Calculated properties

At the PBEsol level, K2Au2TiTe4 (C222) shows a strong-absorption onset (α = 10 μm⁻¹) of 1.187 eV, a reflectance at 589 nm of 37.86 %, an index of refraction at 589 nm of 2.678, a 589 nm extinction coefficient of 1.927, an index of refraction at 193 nm of 1.586 and a 193 nm extinction coefficient of 1.863.
At the AM05 level, Lu2C3N6 (C2/m) (remark: doubtful) shows a directionally averaged hole effective mass (harmonic mean) of 1.387 mₑ.
At the rev-vdW-DF2 level, HfSn2S3Se3 (R3) shows a V/N of 25 Å3/atom.
At the r2SCAN level, Ca2InSbO6 (R3) shows a c13 of 97.32 GPa, a c33 of 175.2 GPa, a c44 of 70.69 GPa, a VRH Poisson's ratio of 0.299, a polycrystalline longitudinal sound velocity of 6.698 km/s and a polycrystalline transverse sound velocity of 3.585 km/s.
According to HSE06, BaCaNH (P6_3mc) (-1.2% uniaxial strain along [0001]) has an average electron effective mass of 2.46 mₑ.
According to HSE06, HfZrAsP (P-6m2) (remark: without LO-TO splitting) has a highest phonon wavenumber at q = 0 (without LO–TO splitting) of 388 cm^-1.
According to HSE06, Ti2V2C3 (R3m) (+2% biaxial strain in the (0001) plane) has a calculated Eg of 0.0 eV.
According to r2SCAN, V2MoNi (P4/mmm) (at 1.5 GPa) has a V/N of 13 Å3/atom.
At the r2SCAN level, manganese aluminum boride MAB phase (+2% uniaxial strain along [001]) shows a DOS near EF (about ±0.2 eV) of 0.367 states/eV per atom, a degree of spin polarisation around EF of 79.41 %, a maximum site-projected spin moment of 0.551 μ_B, a strain energy Es of 5.061 meV per atom and a uniaxial stress (tension positive) of 8.226 GPa. Experiment gives unstrained Mn2AlB2 (Cmmm) an ordered moment of 0.71 μB (for Mn, 1.6 K, neutron powder diffraction).
At the HSE06 level, MnFe5GeGa (Amm2) (+1.5% uniaxial strain along [010], other dimensions held) shows a calculated Eg of 0.0 eV.
According to MACE-MPA-0 (machine-learned potential), Y2HfTiZn12 (P-6m2) has a polycrystalline shear modulus in the Voigt-Reuss-Hill approximation of 27.17 GPa, a VRH-averaged elastic modulus E of 72.35 GPa, a c11 of 92.37 GPa, a c12 of 61.55 GPa, a c13 of 48.02 GPa and a c33 of 152.3 GPa.
At the DD-r2SCANH level, C2H6N10O2 (P-1) (at 3 GPa) shows a calculated smallest valence-to-conduction band gap at the same k-point of 5.980 eV.